K4Na2TeO6 (P21/c): theory against experiment

### Volume
| source | value | notes |
|---|---|---|
| r2SCAN | 15.35 Å³/atom | calculated |
| r2SCAN+rVV10 | 15.08 Å³/atom | calculated |
| lab | 15.38 Å³/atom | diffraction |